Computed values

| Compound | Space group | System | Method | Calculated energy band gap [eV] | experiment |
|---|---|---|---|---|---|
| Al2GaInSb4 | No. 38 | - | HSE06@PBE | 0.8 | - |
| MoWSe4 | No. 187 | -2.25% uniaxial strain along [0001], other dimensions held | PBE0@PBE | 1.7 | Mo0.5W0.5Se2 (monolayer, P63/mmc): optical gap = 1.57 eV (monolayer, 300 K, photoluminescence) |
| tetragonal GeO2 | - | - | GW (G0W0 from PBE) | 4.1 | band gap = 4.68 eV (rutile, 10 K, optical absorption) |
| GeS2O6 | No. 14 | on the lattice of GeSe2O6 | mBJ | 4.4 | - |
| TaNb2TiO8 | No. 6 | - | SCAN | 0.0 | - |
| HfZrO4 | P-4m2 | +1.6% uniaxial strain along [110], other dimensions held | GW (G0W0 from PBE) | 5.7 | - |
| tetragonal BaTiO3 | P4mm | - | GW (G0W0 from PBE) | 3.3 | band gap = 3.3 eV |
| Mg4Se3S | No. 221 | - | DFT (PBEsol) | 1.8 | - |
| VGaS2Se2 | No. 115 | -4.5% biaxial strain in the (001) plane | vdW-DF-cx | 0.0 | - |
| NbTaLi2S6 | No. 148 | - | DFT (PBEsol) | 0.0 | - |
| VGaCu2Se4 | No. 82 | on the lattice of Cu2GaAlSe4 | HSEsol | 1.7 | - |
| Al2TeSe | No. 187 | - | GW (G0W0 from PBE) | 1.6 | - |